DFT results

Li2GaAlGe2 (Ima2) / PBE / calculated VBM–CBM gap: 0.00 eV
Pt2TaTe6 (C2/m), pressurized to 3 GPa / rev-vdW-DF2 / calculated VBM–CBM gap: 0.00 eV
Li5Cl4Br (I4/mmm) / PBE+D3(BJ) / reciprocal of the direction-averaged inverse hole effective mass: 0.982 mₑ
CaZrO3 (calcium zirconium oxide) (R-3) / PBE / ρ: 4.263 g/cm³ / average distance from each atom to its closest neighbor: 2.114 Å / unit-cell parameter a: 5.612 Å / lattice parameter c: 15.36 Å / shortest Zr nearest-neighbor distance: 2.058 Å; vs measured: CaZrO3 (perovskite type, Pnma): density = 4.621 g/cm³ (X-ray cell volume)
AlGa3O6 (Cm) / PBE / E_form: -2.12 eV atom⁻¹
Hg2SeTe (R3m), (10-10)-plane biaxial strain: +1% / Stillinger-Weber (force field) / V/N: 31.1 Å³ per atom
Al5P4As (I-4m2) / WC / reciprocal of the direction-averaged inverse hole effective mass: 0.336 mₑ
rhombohedral trinickel disulfide, (0001)-plane biaxial strain: +3%, cell clamped out of plane / PBE / average distance from each atom to its closest neighbor: 2.290 Å / min. Ni–1NN distance: 2.290 Å / longest Ni–neighbour distance in the first coordination sphere: 2.602 Å
SbI3 (antimony triiodide), two-dimensional (2D) nanosheet, biaxial in-plane strain ε = +0.8% / r2SCAN / calculated VBM–CBM gap: 2.44 eV
2H-silicon carbide (P6_3mc), pressurized to 15 GPa / HSE06 / calculated VBM–CBM gap: 3.18 eV; vs measured: SiC (2H, P63mc) at ambient pressure: band gap = 3.3 eV (indirect)
Al3Ni9C (P4/mmm) / MACE-MPA-0 (machine-learned potential) / V/N: 11.1 Å³ per atom
SnSrN2 (P4/nmm) / optB88-vdW / V/N: 17.4 Å³ per atom
MnCdTe2 (Cmmm), (100)-plane biaxial strain: +2% / PBEsol / largest local magnetic moment (spin contribution): 4.440 μ_B
Al3Ir (R-3m), uniaxially strained by -1.6% along [1-100] / vdW-DF-cx (remark: doubtful) / mean magnitude of the group velocity on the Fermi surface: 6.344 10⁵ m/s
NbBiBa2O6 (P4/mmm) / WC / electronic density of states near the Fermi level (within about 0.2 eV): 0.127 states/eV per atom
FeSnS3 (R3m) / rev-vdW-DF2 (remark: not the ground state) / electronic density of states near the Fermi level (within about 0.2 eV): 0.845 states/eV per atom / spin polarization near E_F: -60.52 % / largest local magnetic moment (spin contribution): 1.231 μ_B
SnZrSr2O6 (P4/mcc) / PBE / ρ: 5.713 g/cm³ / average distance from each atom to its closest neighbor: 2.197 Å / unit-cell parameter a: 5.776 Å / lattice parameter c: 8.384 Å
hexagonal close-packed palladium / GFN1-xTB (tight binding) / V/N: 15.9 Å³ per atom; vs measured: Pd (Fm-3m): volume = 14.71 Å³/atom (diffraction)
Ge3Si3N8 (R-3m) / PET-OMAD-S+D3(BJ) (machine-learned potential) / E_form: -0.82 eV atom⁻¹
Cr3C2N (P-62m), -1.6% biaxial strain in the (0001) plane / PBE (remark: doubtful) / V/N: 8.0 Å³ per atom
rock-salt BaSe (Fm-3m), +1.2% uniaxial strain along [111] / GW (G0W0 from PBE) / calculated lowest direct band-gap energy E_dir: 3.303 eV; vs measured: unstrained BaSe (NaCl type, Fm-3m): smallest direct gap = 3.66 eV (single crystal, 2 K, direct gap at X point)
CdAs2 (cadmium diarsenide) (I4_122), (001)-plane biaxial strain: +3%, cell clamped out of plane / PBEsol / strain energy per atom: 11.26 meV per atom / direction-averaged in-plane stress σ_ip (positive for tension): 2.369 GPa
ZrSiGe2 (P-4m2) / PBEsol / E_form: 0.34 eV atom⁻¹
Mg2GeSnO6 (Cc) / SevenNet-l3i5+D3(BJ) (machine-learned potential) / G_VRH: 36.74 GPa / polycrystalline Young's modulus (Hill): 96.85 GPa / Poisson's ratio ν_H in the Hill approximation: 0.318 / longitudinal acoustic velocity (polycrystalline average): 5.642 km/s / transverse wave speed c_T in a polycrystalline solid: 2.913 km/s / Debye temperature from elastic constants: 414.2 K
PbZrO3 (Amm2) / HSEsol / calculated VBM–CBM gap: 3.58 eV
GaInP2 (P3m1), strained +4.5% in shear between [11-20] and [1-100] / GFN1-xTB (tight binding) / strain energy per atom: 5.022 meV per atom / tangential stress: 1.498 GPa
Al2TaTi (Pmmm), pressurized to 1.5 GPa / WC / electronic density of states near the Fermi level (within about 0.2 eV): 0.643 states/eV per atom / mean magnitude of the group velocity on the Fermi surface: 4.139 10⁵ m/s
Sn2GeSi (P-4m2) / r2SCAN+rVV10 / bulk modulus B_0: 62 GPa
TaSi4C3Ge2 (P3m1) / LDA (remark: doubtful: it includes the strain energy of another functional's geometry) / E_form: 0.12 eV atom⁻¹
orthorhombic molybdenum digermanide, uniaxially strained by +3% along [001] / WC / electronic density of states near the Fermi level (within about 0.4 eV): 0.166 states/eV per atom
ScYN2 (P4/mmm) / rSCAN / bulk modulus B_0: 189 GPa
cubic zinc telluride, uniaxially strained by +1.6% along [001] / LDA / calculated VBM–CBM gap: 0.79 eV; vs measured: unstrained ZnTe (sphalerite, F-43m): band gap = 2.2 eV